[GW (G₀W₀@PBE)] trigonal ordered In0.5Ga0.5N (P3m1, No. 156), +1.5% (0001) biaxial strain, out-of-plane dimension fixed: calculated band gap = 0.99 eV [measured: In0.5Ga0.5N (alloy, wurtzite, P63mc): band gap 1.75 eV (film, 295 K, optical absorption)]
[PBE+D3] hexagonal cesium calcium bromide (P6_3/mmc, No. 194): volume = 37.8 Å³/atom
[DFT (LDA)] monoclinic Ga3AlN2AsP (Cm, No. 8), (010)-plane biaxial strain: -0.75%: calculated band gap = 0.00 eV
[DFT (LDA)] cubic CaIn2 (Fd-3m, No. 227): formation energy = -0.45 eV/atom
[DFT-PBEsol] hexagonal HfV5N6 (P-6m2, No. 187), at the lattice parameters of HfNb5N6: density of states within about 0.4 eV of the Fermi level = 0.547 states/eV per atom
[CHGNet 0.3.0 (machine-learned potential)] wolframite-type nickel tungstate, uniaxial strain ε = +1.2% along [100]: volume = 11.3 Å³/atom [measured: unstrained NiWO4 (P2/c): volume 10.65 Å³/atom (diffraction)]
[DFT-PBEsol] Ga2AlAs2Sb (P3m1), +1.5% uniaxial strain along [11-20] (remark: without LO-TO splitting): highest zone-center phonon = 329 cm-1
[GW (G₀W₀@PBE)] Sc3InN4 (Pmmm): calculated band gap = 1.55 eV